C8H8N4S (P-1): theory against experiment

Volume. Calculations give 9.5 Å³/atom with r2SCAN+rVV10. Measurements give 10.16 Å³/atom (diffraction).